Computed values

Na3AuO in Pm-3m, +1% biaxial strain in the (001) plane | DFT-PBEsol (remark: without LO-TO splitting) | maximum zone-center phonon frequency (no LO-TO splitting) 382 cm-1
Cr4 S3 Se5 in Cm | rVV10 | average bond length from S to its 3 closest atoms 2.316 Å | average bond length from Se to its 3 closest atoms 2.455 Å
As1 Ga2 In4 P3 Sb2 in P1 | DFT-HSE06 | hole effective mass (harmonic mean over directions) 0.117 mₑ | mixing enthalpy with respect to Cm In2GaAs2Sb and Cm In2GaP2Sb -1.803 meV per atom
In1 N2 Sc1 in R-3m, under an applied pressure of 9 GPa | DFT-HSE06 | calculated minimum direct band gap 4.042 eV
Mo3 Pt2 Ta3 in R32 | DFT (LDA) (remark: doubtful) | mixing enthalpy with respect to Pm-3n Mo3Pt and Pm-3n Ta3Pt -50.08 meV per atom
CrFe2GaC in P4/mmm | DFT-PBEsol | electronic density of states near the Fermi level (within about 0.4 eV) 0.879 states/eV per atom | spin polarization P close to the Fermi level -12.40 % | largest normal-mode wavenumber at the simulation cell's Brillouin-zone center 806.8 cm-1 | maximum atom-resolved spin moment 1.052 μB
S2 Si1 in I4/mcm | PET-OMat-S (machine-learned potential) | average volume per atom 18 Å^3/atom [measured: S2 Si1 (I-42d): volume 21.34 Å³/atom (diffraction)]
Al1 Ga1 N4 Sc2 in P4/mmm | BEEF-vdW | average volume per atom 11 Å^3/atom
Al2 C2 Hf1 Sc3 in P3m1 | DFT-r2SCAN | heat of formation -0.6 eV/atom
Ga1 Mg4 Sn1 in P4/mmm | PET-OMAD-S (machine-learned potential) (remark: without LO-TO splitting) | maximum zone-center phonon frequency (no LO-TO splitting) 231 cm-1
Cs1 K1 Mg4 P4 Rb2 in I4mm | PET-OMat-S (machine-learned potential) | bulk modulus 22 GPa
As4 Ge2 K3 Rb1 in Cm | DFT-PBEsol | hole effective mass (harmonic mean over directions) 0.909 mₑ | modulus of rigidity (Hill average) 9.38 GPa | aggregate Young's modulus Y (VRH) 24.52 GPa | largest normal-mode wavenumber at the simulation cell's Brillouin-zone center 269.2 cm-1 | mixing enthalpy with respect to Ibam Rb2GeAs2 and Ibam K2GeAs2 2.140 meV per atom | ν_H 0.307
TaCoGe in P4/nmm, +1.5% uniaxial strain along [001] | SevenNet-l3i5 (machine-learned potential) (remark: without LO-TO splitting) | maximum zone-center phonon frequency (no LO-TO splitting) 281 cm-1
RhPt2 in Immm | DFT-PBEsol | electronic density of states near the Fermi level (within about 0.2 eV) 1.865 states/eV per atom | mean magnitude of the group velocity on the Fermi surface 3.660 10⁵ m/s
VNb2TaC4 in Pmmm | DFT-r2SCAN | calculated bandgap energy 0.0 eV
Ba2 S3 Sr1 in P-3m1 | DFT-r2SCAN | conduction-band effective mass 0.44 mₑ